Simulation summary

NaInS2 in R3m by AM05 -> average volume per atom 21.6 Å3/atom; vs experiment: NaInS2 (R-3m): volume = 20.76 Å³/atom (diffraction)
BeCd4SeTe4 in Imm2 by DFT (r2SCAN) -> calculated band gap E_g 1.27 eV
Ir2PdGa in P4/mmm by PBEsol+DMFT -> max. long-lived d moment (PM state) 0.041 μB, largest instantaneous d-shell magnetic moment 0.847 μB, mass enhancement m*/m 1.020
A15 Mo3Si, on the lattice of Mo3Al by DFT (r2SCAN) -> calculated band gap E_g 0.00 eV; vs experiment: unstrained Mo3Si (Pm-3n): band gap = 0 eV (a metal, no gap)